Calculated properties

Crystal	Symmetry	Case	Functional	Remark	Calculated lowest direct bandgap [eV]	observed
C₂Si	P3m1	(112̄0) face, 8.8 Å thick	HSE03	doubtful: the step to a band edge, which was taken from another method's bands, may not hold here	0.458	-
BiSbSe3	R3m	sheet, 1 layer	HSE06	-	1.492	-
Na₃K₂Cl₅	I4/mmm	(100) face, 8.4 Å thick	PBEsol	-	4.348	-
ZnCdSe₂	P3m1	(112̄0) face, 8.3 Å thick	HSE06@PBE	-	2.661	bulk ZnCdSe2 (alloy, F-43m): band gap = 2.1 eV (experimental value quoted from Adachi's 2009 compilation)
hexagonal MgCsCl₃	-	(112̄0) face, 7.5 Å thick	HSE06@PBE	-	6.017	bulk MgCsCl3 (P63/mmc): band gap = 8.5 eV
HfSiO₄	I4₁/amd	(110) face, 9.3 Å thick	HSE06@PBE	-	6.320	-
ZrO₂	-	(101)-oriented slab, ≈15-Å-thick layer	PBE	-	3.829	-
ZnCdMg₂O₄	P3m1	(112̄0) face, 6.7 Å thick	PBE	-	1.731	-
wurtzite SiC	-	(112̄0) face, slab thickness 9.3 Å, H-passivated	r2SCAN+D3(BJ)	-	3.280	bulk SiC (3C, F-43m): smallest direct gap = 6.0 eV (298 K)
Hg₂Cd₃S₃Se₂	R3m	(112̄0) face, 4.3 Å thick	r2SCAN	-	1.913	-
Be₃MgO₄	Cm	(010) face, 7.1 Å thick	PW91	-	3.862	-
Al2PAs	R3m	(11-20) surface, 3.9 Å film	PBE+D3(BJ)	-	2.206	-